DFT results

As measured, C6H14CuN4O12 (P-1) has a volume of 9.05 Å³/atom (148 K, diffraction). We ran rVV10 on C₆H₁₄CuN₄O₁₂ [P-1] and found that its V/N is 9.0 Å³/atom.
We ran PBEsol on Al2 Ir1 [Fm-3m] and found that its V/N is 16.7 Å³/atom.
We ran MS1 on Cs1 Na1 Se1 Te1 [P3m1] and found that its V/N is 41.8 Å³/atom.
Experiment gives unstrained MoP (P-6m2) a volume of 14.35 Å³/atom (diffraction). We ran PET-OMat-S (machine-learned potential) on MoP [P63/mmc] (-2% biaxial strain in the (0001) plane) and found that its V/N is 14.2 Å³/atom.
When O6 Si2 Sn1 [C222] ((001)-plane biaxial strain: +1.2%) is calculated with PBEsol, the V/N is 16.4 Å³/atom.
When V6CoPd [Pm-3] is calculated with r2SCAN, the V/N is 13.0 Å³/atom.
When Au2 Sb2 Sn1 [R-3m] ((0001)-plane biaxial strain: -3%) is calculated with LDA, the V/N is 22.7 Å³/atom.
We ran PBEsol on Ag1 Cu2 Ni1 [P2/m] ((100)-plane biaxial strain: -1%) and found that its V/N is 12.3 Å³/atom.